| compound | space group | case | theory | remark | result | expt. |
|---|---|---|---|---|---|---|
| NbSiAs | - | thin film exposing the (100) face, ≈10 Å thick, As → N substitution at the outermost As sites | GGA-PBEsol | - | mean distance to the nearest neighbour 2.397 Å; height between the outermost atoms 9.065 Å; distance from a replaced site to the nearest atom of the rest of the film 2.068 Å | - |
| Mg3ZnO4 | #221 | neutral magnesium vacancy, 32-atom simulation cell | GGA-PBE | doubtful: the moment doesn't fit the electron count, so bands are partly filled on this k-mesh | net spin moment of the cell 0.738 μB; largest spin moment on one atom 0.048 μB | - |
| Cr2CN | #164 | - | GGA-PBEsol | - | magnetic moment 0.1 μB per atom | - |
| wurtzite GaN | #186 | - | PBE0@PBE | - | calculated band gap 3.6 eV | band gap 3.4 eV (wurtzite, optical) |
| CuPt-ordered Ga2AsSb(11-20) | #160 | 8.5 Å thick layer | optB88-vdW | - | calculated smallest direct gap 0.840 eV | bulk GaAs0.5Sb0.5 (alloy, F-43m): band gap 0.81 eV |
| InGaS3(0 1 0) | #8 | 3.8 Å thick layer | GGA-PBE | - | mean distance to the nearest neighbour 2.298 Å; distance between the film's outermost nuclei 3.635 Å; shortest distance between two atoms 2.219 Å | - |
| Ti2CN(1 1 0) | #123 | 4.2 Å thick layer | GGA-PBEsol | - | work function 3.3 eV | - |
| hexagonal MnNiGe(11-20) | - | 8.2 Å thick layer | LDA | - | density of states within about 0.2 eV of the Fermi level 0.839 states/eV per atom; spin polarisation near the Fermi level -28.03 %; largest spin moment on one atom 2.998 μB | - |